Computed values

According to DFT (PBE), a Sb dopant on a Si site (6-fold site) in NbReSi (#157) (1 in 9) has an energy of substitution of 2.84 eV. Experimentally, In0.5Al0.5P (zincblende random alloy, F-43m) has a smallest direct gap of 2.6 eV (film, low-temperature optical absorption). At the GLLB-SC level, the (11-20) CuPt-ordered In$_{0.5}$Al$_{0.5}$P surface (#160) (8.0 Å film) shows a theoretical electronic band gap of 2.68 eV.